PET-MAD-S 1.6+D3(BJ) (machine-learned potential) predicts that CIN (space group #160) has a mean atomic volume of 25.3 Å³ per atom.

In experiments on unstrained Y2C (R-3m), the volume is 22.71 Å³/atom (diffraction). PET-OMAD-S (machine-learned potential) gives Y2C electride (space group R-3m) (-0.8% biaxial strain in the (0001) plane) a mean atomic volume of 22.0 Å³ per atom.

r²SCAN+SOC gives SnY4N2S (space group #187) a mean atomic volume of 19.4 Å³ per atom.

When YAlSi (Cmcm) is measured, the volume is 19.57 Å³/atom (diffraction). PET-OMAD-S (machine-learned potential) gives YAlSi (space group P-62m) a mean atomic volume of 19.0 Å³ per atom.

r²SCAN gives MoNiSn (space group P63/mmc) a mean atomic volume of 15.4 Å³ per atom.

GGA-PBEsol predicts that Cd2Ca2AsS2Cl (space group #44) has a mean atomic volume of 23.4 Å³ per atom.

GGA-PBEsol predicts that ordered AlP0.4As0.6 (space group #119) ((110)-plane biaxial strain: +1%) has a mean atomic volume of 22.1 Å³ per atom.

SCAN+rVV10 predicts that Mg2Sc2Cu (space group I4/mmm) has a mean atomic volume of 20.4 Å³ per atom.

WC gives BaB2ZrS3O3 (space group #1) a mean atomic volume of 17.3 Å³ per atom.

When SiC (R3m) at ambient pressure is measured, the volume is 10.34 Å³/atom (diffraction). LDA predicts that 4H-silicon carbide (at 7.5 gigapascals) has a mean atomic volume of 9.8 Å³ per atom.

r²SCAN predicts that Ba2MgO3 (space group Immm) (remark: doubtful: two programs disagree under PBEsol) has a mean atomic volume of 17.0 Å³ per atom.

r²SCAN predicts that Y4AsBiSb2 (space group #65) ((001)-plane biaxial strain: -3.6%) has a mean atomic volume of 27.6 Å³ per atom.

r²SCAN gives ZnNiPdCa2 (space group #44) ((001)-plane biaxial strain: +1.5%) a mean atomic volume of 20.4 Å³ per atom.

MACE-MPA-0+D3(BJ) (machine-learned potential) predicts that Ga3NP2 (space group #44) has a mean atomic volume of 16.8 Å³ per atom.

WC gives SrBa3Ge2Te8 (space group #6) a mean atomic volume of 36.1 Å³ per atom.

Experimentally, unstrained TaNO (C2/m) has a volume of 13.51 Å³/atom (diffraction). WC predicts that γ-TaNO (uniaxial strain ε = -3% along [001]) has a mean atomic volume of 13.3 Å³ per atom.